CdPbSSe (R3m) / HSE06@PBE / computed band gap E_g 1.03 eV
Ba₂ZrTaO₆ (barium zirconium tantalum oxide) (Fm-3m, no. 225) / revTPSS (remark: doubtful: it includes the strain energy of another functional's geometry) / formation enthalpy -3.11 eV atom⁻¹
dhcp palladium(0001), film thickness 11.3 Å / optB88-vdW / mean density of states in a window of roughly ±0.2 eV centred on E_F 2.364 states/eV per atom
Ta₂W₂Mo intermetallic (I4mm, no. 107) / DFT-PBE / mean density of states in a window of roughly ±0.2 eV centred on E_F 0.514 states/eV per atom / isotropic shear modulus μ (Hill approximation) 104.6 GPa / E_Hill 276.1 GPa / C11 424.7 GPa / C12 170.8 GPa / C13 171.7 GPa
Nb₃Mo₃C₅N (P31m, no. 157) / DFT (LDA) (remark: doubtful: it includes the strain energy of another functional's geometry) / formation enthalpy -0.32 eV atom⁻¹
In₄Ga₃As₇ (indium gallium arsenide) (Cm, no. 8), neutral indium vacancy (site 3 of 4), supercell of 42 atoms / HSEsol (remark: doubtful: the moment doesn't fit the electron count, so bands are partly filled on this k-mesh) / computed highest occupied to lowest unoccupied eigenvalue gap 0.000 eV / total magnetic moment per cell 1.415 Bohr magnetons / max. atomic spin moment m_s 0.139 Bohr magnetons
fcc strontium(001), film thickness 18.0 Å / DFT-PBE / E_surf 0.34 J/m2
yttrium orthoniobate (YNbO₄) (P2/c, no. 13) / DFT-PBEsol / average volume per atom 12.0 Å³ per atom [lab value: YNbO4 (C2/c): volume = 12.22 Å³/atom (diffraction)]
In₄GaAlAs₆ (indium gallium aluminum arsenide) (P1, no. 1), neutral antisite aluminum on the indium sublattice (site 3 of 4), supercell of 24 atoms / DFT-PBE / computed widest gap in the density of states around E_F 0.360 eV / computed highest occupied to lowest unoccupied eigenvalue gap 0.360 eV
Li₂Ga₂AlGe (lithium gallium aluminum germanide) (P1, no. 1) / DFT-PBE / average volume per atom 18.2 Å³ per atom
L12 Fe3Ga (Pm-3m), (111) surface, 6.3 Å film / DFT-PBE / mean density of states in a window of roughly ±0.2 eV centred on E_F 1.069 states/eV per atom / max. atomic spin moment m_s 2.601 Bohr magnetons
titanium(II) selenide (TiSe) (Pnma, no. 62), (001)-oriented surface, film thickness 6.3 Å / DFT-r2SCAN / E_surf 0.85 J/m2
ordered Ga₀.₅Al₀.₅P(110) (I-42d, no. 122), film thickness 3.9 Å / DFT-PBE (remark: doubtful: it includes the strain energy of another functional's geometry) / E_surf 0.67 J/m2
CoNiSi₄ (cobalt nickel silicide) (P4/mmm, no. 123), (101)-oriented surface, film thickness 6.2 Å / DFT-PBEsol / electron work function 5.04 eV
NbW3S5Se3 (Cm), neutral W vacancy (next to 5 S and 1 Se), 24-atom cell / PBE+D3(BJ) (remark: doubtful) / mean density of states in a window of roughly ±0.4 eV centred on E_F 0.440 states/eV per atom
Ga₂InBAs₄ (Pm, no. 6), substitutional germanium impurity at the gallium site (site 1 of 2), 1 in every 8 substituted / DFT (LDA) (remark: doubtful: it includes the strain energy of another functional's geometry) / ΔE_sub 1.08 eV
InGaAlN₃ (indium gallium aluminum nitride) (P2₁, no. 4), (100)-oriented surface, film thickness 9.8 Å / r2SCAN+D4 (remark: doubtful: it includes the strain energy of another functional's geometry) / E_surf 2.22 J/m2
Nb₆BiSb (niobium bismuth antimonide) (Pm-3, no. 200), neutral niobium vacancy, 32-site supercell, all Δμ = 0 relative to the elemental phases / DFT-PBEsol / energy of formation 2.45 eV
NbMoS₄ (niobium molybdenum sulfide) (C2/m, no. 12) / DFT (LDA) (remark: doubtful) / mean density of states in a window of roughly ±0.4 eV centred on E_F 0.451 states/eV per atom
In2Ga4P3As3 (Cm) / DFT-PBEsol / formation enthalpy -0.28 eV atom⁻¹
Ruddlesden-Popper Ba2PbO4 (I4/mmm), (001) surface, 19.9 Å film / PBE+D3 (remark: doubtful: it includes the strain energy of another functional's geometry) / E_surf 0.70 J/m2
ordered Mg₀.₂₅Zn₀.₇₅O (Pm-3m, no. 221) / MACE-MPA-0 (machine-learned potential) / formation enthalpy -1.79 eV atom⁻¹
AsPS₃ (P2₁/c, no. 14), two-dimensional crystal, 2-layer-thick film / r2SCAN+D4 / CBM depth below vacuum 3.84 eV
CsAgF₃ (cesium silver fluoride) (I4/mcm, no. 140) / AM05 (remark: doubtful: it includes the strain energy of another functional's geometry) / formation enthalpy -1.82 eV atom⁻¹